Tl2NbSCl5 in I4mm by LAK (remark: doubtful: it includes the strain energy of another functional's geometry) → enthalpy of formation -1.48 eV atom⁻¹
TiW2CrN4 in P3m1, -2.4% biaxial strain in the (0001) plane by PBEsol → density of states within about 0.4 eV of the Fermi energy 0.474 states/eV per atom, E_strained − E_unstrained 28.00 meV atom⁻¹, average in-plane normal stress (+ tensile, − compressive) -20.46 GPa
PdF2-type nickel(II) fluoride, spins parallel by HSE06 → calculated band gap 5.81 eV [expt.: NiF2 (P42/mnm): band gap = 9.0 eV]
CaZnO2 in Pmmn, +2.4% biaxial strain in the (001) plane by PBEsol (remark: doubtful) → hole conductivity effective mass (directional harmonic mean) 0.846 m_0
MgAg2SnS4 in I222 by PBEsol0 → calculated band gap 2.66 eV
Co9ZnGa2 in P4/mmm, tetragonal, at 8 GPa by PBEsol → density of states within about 0.4 eV of the Fermi energy 1.441 states/eV per atom, spin polarisation near the Fermi level -67.83 %, maximum local spin moment 1.518 μB
Ti2Ir3Ru3 in P-3m1, trigonal by vdW-DF-C09 (remark: doubtful: it includes the strain energy of another functional's geometry) → enthalpy of formation -0.46 eV atom⁻¹
LaAu5 in P6/mmm, hexagonal by r²SCAN → density of states within about 0.2 eV of the Fermi energy 0.458 states/eV per atom, arithmetic mean of the Voigt and Reuss shear moduli 27.84 GPa, Young's modulus E in the Hill approximation 77.55 GPa, C11 168.7 GPa, C12 100.5 GPa, C13 93.08 GPa
InI in Fm-3m, on the lattice of InAt by HSE06 → ⟨d_NN⟩ 3.559 Å, ⟨d_NN⟩ (I site, 6-fold coordination) 3.559 Å
In4BAs4Sb in R3m, rhombohedral by LDA → density of states within about 0.2 eV of the Fermi energy 0.068 states/eV per atom
Hf2TiRu in P4/mmm, tetragonal, +1.5% biaxial strain in the (001) plane by r²SCAN → lattice parameter a 3.272 Å, lattice constant c 6.917 Å, volumetric mass density 11.35 g cm⁻³, ⟨d_NN⟩ 2.848 Å, minimum first-shell distance around Hf 2.805 Å, largest Hf–ligand distance in the first coordination shell 3.272 Å
Hf2TiW3C2 in P3m1, trigonal, +2.25% biaxial strain in the (0001) plane, other dimensions held by r²SCAN → density of states within about 0.2 eV of the Fermi energy 0.893 states/eV per atom, E_strained − E_unstrained 20.81 meV atom⁻¹, average in-plane normal stress (+ tensile, − compressive) 9.682 GPa
MgSb4O8 in P-1, triclinic, on the lattice of MgBi4O8 by PBEsol → average electron effective mass 0.87 m_0
Ta2Re in I4/mmm, tetragonal, on the lattice of Ta2Cr by PBEsol → C13 240.3 GPa, C33 490.1 GPa, C44 165.1 GPa, Poisson's ratio (Voigt–Reuss–Hill average) 0.301, polycrystalline P-wave velocity 5.293 km/s, polycrystalline shear wave velocity 2.823 km/s
BaRhAsO6 in P-31c, trigonal by PBEsol → enthalpy of formation -1.58 eV atom⁻¹
Hf8NiPd in P4/mmm, tetragonal, -2% uniaxial strain along [110] by MACE-MPA-0 (machine-learned potential) → volume 20.1 Å³ per atom
WIr3Co2 in C2/m, monoclinic, -0.75% uniaxial strain along [001] by MACE-MPA-0 (machine-learned potential) → volume 13.6 Å³ per atom
ZrSnPt3Se10 in P3m1, trigonal, -0.8% biaxial strain in the (0001) plane by r²SCAN+D3(BJ) → volume 22.7 Å³ per atom
PbTiAs2O8 in C2/m, on the lattice of BaTiAs2O8 by PBEsol → photon energy at which the absorption coefficient reaches 10 μm⁻¹ 3.116 eV, reflectance at 589 nm 16.02 %, n at 589 nm 2.335, imaginary part of the refractive index at 589 nm 0.000, n at 193 nm 1.828, imaginary part of the refractive index at 193 nm 1.217
ordered Sn0.5Ge0.125Si0.375 in Cm, monoclinic by SevenNet-0 (machine-learned potential) (remark: without LO-TO splitting) → ω_max(Γ) 401 1/cm
Mg2HgO3 in P2/m, monoclinic, on the lattice of Mg2CdO3 by PBEsol → reflectance at 589 nm 19.58 %, n at 589 nm 2.539, imaginary part of the refractive index at 589 nm 0.323, n at 193 nm 1.699, imaginary part of the refractive index at 193 nm 0.782
NiTa2O6 in P-421m by PBEsol → net spin moment 0.22 μB per atom
B2 CoFe in Pm-3m by rVV10 → volume 11.6 Å³ per atom [expt.: volume = 11.66 Å³/atom (diffraction)]
Co2TiSi2 in I4/mmm by LDA → enthalpy of formation -0.73 eV atom⁻¹
chlorothiazide form I (C7H6ClN3O4S2), +1% biaxial strain in the (001) plane by r²SCAN+D3(BJ) → volume 11.3 Å³ per atom [expt.: unstrained C7H6ClN3O4S2 (P1): volume = 11.34 Å³/atom (130 K, diffraction)]
aluminum monoselenide, isolated sheet, +1% biaxial strain in its plane by rev-vdW-DF2 → valence band maximum below the vacuum level 6.07 eV
NbRuMo4 in Cmmm, orthorhombic by PBEsol → volume 15.4 Å³ per atom
MnRhNiIn in Pmmm, orthorhombic by MS-B86bl → net spin moment 1.18 μB per atom
SrTlO6I in P312, trigonal, -1% uniaxial strain along [1-100] by PET-OMAD-S+D3(BJ) (machine-learned potential) → volume 15.2 Å³ per atom
UCuAs2 in P4/nmm, tetragonal by r²SCAN → density of states within about 0.2 eV of the Fermi energy 0.687 states/eV per atom, spin polarisation near the Fermi level 79.62 %, maximum local spin moment 2.245 μB
C5H5N3S in P-1, triclinic by rVV10 → enthalpy of formation -0.05 eV atom⁻¹
ordered Hf0.5Zr0.5O2 in P-4m2, tetragonal, +2.4% biaxial strain in the (001) plane, other dimensions held by rev-vdW-DF2 (remark: doubtful) → hole conductivity effective mass (directional harmonic mean) 1.382 m_0